Volume: theory against experiment

C5H5CoN5O3 (P-1)
- measured: 10.08 Å³/atom (150 K, diffraction)
- measured: 9.97 Å³/atom (294 K, diffraction)
- calculated, r2SCAN+rVV10: 9.48 Å³/atom

NaBa2Cu3S5 (C2/m)
- measured: 21.12 Å³/atom (150 K, diffraction)
- measured: 21.35 Å³/atom (293 K, diffraction)
- calculated, HSE06+D3: 20.18 Å³/atom
- calculated, MS2: 21.05 Å³/atom
- calculated, DFT-PBEsol: 20.47 Å³/atom
- calculated, PBE0: 21.51 Å³/atom
- calculated, DFT-r2SCAN: 21.34 Å³/atom
- calculated, BEEF-vdW: 22.1 Å³/atom
- calculated, DFT (LDA): 19.75 Å³/atom
- calculated, DFT-HSE06: 21.54 Å³/atom

Na2CdSn (P63/mmc)
- measured: 27.25 Å³/atom (diffraction)
- calculated, r2SCAN+rVV10: 26.69 Å³/atom
- calculated, BLYP: 29.75 Å³/atom
- calculated, DFT-PBE: 28.28 Å³/atom
- calculated, optB86b-vdW: 27.15 Å³/atom
- calculated, DFT-PBEsol: 26.58 Å³/atom
- calculated, MACE-MPA-0 (machine-learned potential): 27.57 Å³/atom
- calculated, DFT-r2SCAN: 27.2 Å³/atom
- calculated, PET-OMat-S (machine-learned potential): 28.59 Å³/atom

Sc (Fm-3m)
- measured: 23.41 Å³/atom (diffraction)
- calculated, DFT-PBEsol: 23.58 Å³/atom
- calculated, AM05: 23.78 Å³/atom
- calculated, DFT (LDA): 22.36 Å³/atom
- calculated, PBE+SOC: 24.7 Å³/atom
- calculated, DFT-PBE: 24.71 Å³/atom
- calculated, PET-MAD-S 1.6 (machine-learned potential): 25.38 Å³/atom
- calculated, DFT-r2SCAN: 25.16 Å³/atom
- calculated, revPBE: 25.39 Å³/atom

hexagonal Ni2In
- measured: 12.97 Å³/atom (diffraction)
- calculated, OFR2: 13.47 Å³/atom
- calculated, DFT-HSE06: 13.64 Å³/atom
- calculated, DFT (LDA): 13.09 Å³/atom
- calculated, SevenNet-l3i5 (machine-learned potential): 14.03 Å³/atom
- calculated, mBEEF: 13.57 Å³/atom
- calculated, DFT-r2SCAN: 13.6 Å³/atom
- calculated, DFT-PBE: 14.16 Å³/atom
- calculated, DFT-PBEsol: 13.46 Å³/atom

maghrebite (MgAl2(AsO4)2(OH)2·8H2O)
- measured: 8.80 Å³/atom (diffraction)
- calculated, the RPA on the volume (on r2SCAN's orbitals): 8.6 Å³/atom
- calculated, DFT-r2SCAN: 8.5 Å³/atom

C4N4S3 (Pbcn)
- measured: 16.31 Å³/atom (293 K, diffraction)
- calculated, r2SCAN+rVV10: 15.42 Å³/atom

KTi(SO4)2·H2O (P21/m)
- measured: 11.88 Å³/atom (150 K, diffraction)
- calculated, r2SCAN+U: 12.02 Å³/atom

24H-CdI2
- measured: 35.45 Å³/atom (diffraction)
- measured: 35.47 Å³/atom (diffraction)
- calculated, PBE+D3(BJ): 35.42 Å³/atom
- calculated, CHGNet 0.3.0+D3(BJ) (machine-learned potential): 35.77 Å³/atom
- calculated, optB88-vdW: 37.57 Å³/atom
- calculated, r2SCAN+D3(BJ): 36.14 Å³/atom

K2Cu3US5 (Cmcm)
- measured: 21.63 Å³/atom (153 K, diffraction)
- calculated, r2SCAN+rVV10: 21.45 Å³/atom
- calculated, DFT-r2SCAN: 21.99 Å³/atom

Rb2HgSnTe4 (I-42m)
- measured: 35.31 Å³/atom (100 K, diffraction)
- calculated, DFT-PBEsol: 35.21 Å³/atom
- calculated, HSE06+D3: 33.63 Å³/atom
- calculated, DFT-r2SCAN: 37.4 Å³/atom
- calculated, DFT-HSE06: 37.84 Å³/atom
- calculated, DFT-PBE: 38.71 Å³/atom
- calculated, r2SCAN+rVV10: 35.82 Å³/atom
- calculated, PET-OMAD-S (machine-learned potential): 35.03 Å³/atom
- calculated, DFT (LDA): 33.12 Å³/atom

hexagonal perovskite NaBa3Ru2O9
- measured: 14.40 Å³/atom (293 K, diffraction)
- calculated, DFT-r2SCAN: 14.38 Å³/atom